Within HSE, SbO(AsO4) in P2_12_12_1 is found to have a calculated band gap of 3.95 eV.
Sr2Al2O5 in Ima2 was studied in HSE, where its calculated band gap equals 4.56 eV.
Within HSE, Zn2SiTe4 in I-4 is found to have a calculated band gap of 1.60 eV.
AgIn2Se4 in I-4 was studied in r2SCAN+rVV10, where its calculated band gap equals 0.00 eV.
ordered Bi2Te1.5S1.5 in R3m was studied in HSE, where its calculated band gap equals 0.66 eV. In experiments on Bi2Te1.5S1.5 (alloy, R-3m), the band gap is 0.2 eV (ARPES at 10-80 K).
ordered Sr0.5Ca0.5O in P4/mmm was studied in r²SCAN, where its calculated band gap equals 3.86 eV.
Within HSE, CaSn4Te5 in R-3m is found to have a calculated band gap of 0.57 eV.
Within HSE, Ac2C2I in C2/c is found to have a calculated band gap of 0.00 eV.
Within HSEsol, Sb2TeBr in R-3m is found to have a calculated band gap of 0.28 eV.
IGZO in R3m was studied in an optimally tuned hybrid with spin-orbit coupling, where its calculated band gap equals 3.76 eV. In experiments on ZnInGaO4 (R-3m), the band gap is 3.5 eV (single crystal).
Within HSE, (C4H4N2)(C2I2) in P-1 is found to have a calculated band gap of 3.38 eV.
Cu3RuO6 in R-3 was studied in r²SCAN, where its calculated band gap equals 0.00 eV.
Sr(N3)2 in Fddd was studied in r2SCANh, where its calculated band gap equals 4.88 eV.
Within optB86b-vdW, CdSbP in P3m1 is found to have a calculated band gap of 0.00 eV.
Within r2SCAN+rVV10, SrAs2S4 in P1 is found to have a calculated band gap of 1.54 eV.
Mn3FeS6 in R-3 was studied in HSE, where its calculated band gap equals 0.00 eV.